We ran MACE-MPA-0 (machine-learned potential) on Ni4GeSi3 (R3) and found that its heat of formation is -0.38 eV/atom. We ran rSCAN on NaCl-type thallium iodide and found that its Poisson's ratio (Voigt–Reuss–Hill average) is 0.325, its longitudinal sound speed in the polycrystalline material is 1.978 km/s, its polycrystalline shear wave velocity is 1.008 km/s and its Debye temperature from elastic constants is 95.54 K. Experimentally, TlI (Cmcm) has a Debye temperature of 103 K (polycrystal, calorimetric, specific heat at 1.7-20 K). When trigonal In5GaAs6 (indium gallium arsenide) (P31m) is calculated with HSEsol, the calculated min. direct gap is 0.370 eV. When NaCl-type thulium nitride is calculated with DFT-PBEsol (remark: not the ground state; without LO-TO splitting), the ω_max(Γ) is 272 cm-1. We ran GFN1-xTB (tight binding) on triclinic ordered Si0.5Ge0.5 (P1) (under an applied pressure of 2.5 GPa) (remark: without LO-TO splitting) and found that its ω_max(Γ) is 397 cm-1. In the lab, Si0.5Ge0.5 (diamond-type random alloy, Fd-3m) shows a highest zone-centre phonon of 490 cm⁻¹ (film, 300 K, Raman scattering). We ran DFT-r2SCAN on 27R-silicon carbide (R3m) and found that its calculated min. direct gap is 3.615 eV. Experimentally, SiC (cubic, F-43m) has a smallest direct gap of 6.0 eV (300 K). When monoclinic ordered GeS0.25Se0.75 (Pm) (under uniaxial strain of +1% in the [001] direction) is calculated with rev-vdW-DF2, the effective mass of electrons is 0.24 m0. We ran DFT-PBEsol on orthorhombic AlAgSeS (I2_12_12_1) (-2% equibiaxial strain in (001)) (remark: without LO-TO splitting) and found that its ω_max(Γ) is 423 cm-1. We ran DFT-PBEsol on orthorhombic SnPbPF (Amm2) (under an applied pressure of 4 GPa) and found that its mean density of states in a window of roughly ±0.2 eV centred on E_F is 0.260 states/eV per atom and its Fermi velocity averaged over the Fermi surface is 5.878 10⁵ m/s. We ran DFT-PBE on monoclinic HfTi2 intermetallic (C2/m) (under uniaxial strain of +2.4% in the [001] direction) and found that its volume is 19.3 Å^3/atom. We ran rSCAN on tetragonal VMoO5 (vanadyl molybdate) (P4/n) (+3.6% shear deformation between [001] and [110]) and found that its magnetic moment is 0.14 Bohr magnetons per atom. We ran vdW-DF-C09 on Ca2MgH4P2O10 (P-1) (+1% biaxial strain in the (001) plane) and found that its directionally averaged hole effective mass (harmonic mean) is 2.977 m0. We ran GW (G0W0@PBE) on trigonal ordered In0.75Ga0.25Se (P3m1) and found that its calculated min. direct gap is 0.959 eV. We ran DFT-PBE on orthorhombic ordered AlAs0.875Sb0.125 (Pmm2) and found that its calculated band gap is 1.03 eV. We ran PBE+D3(BJ) on HfTe2 (P-3m1) (-3% uniaxial strain along [1-100]) (remark: without LO-TO splitting) and found that its ω_max(Γ) is 188 cm-1. When cubic GeNiSi (F-43m) is calculated with DFT-PBEsol, the mean density of states in a window of roughly ±0.2 eV centred on E_F is 0.331 states/eV per atom, the Fermi velocity averaged over the Fermi surface is 7.556 10⁵ m/s, the Hill shear modulus is 41.46 GPa, the Young's modulus E in the Hill approximation is 113.0 GPa, the single-crystal elastic constant C11 is 178.9 GPa and the single-crystal elastic constant C12 is 117.0 GPa.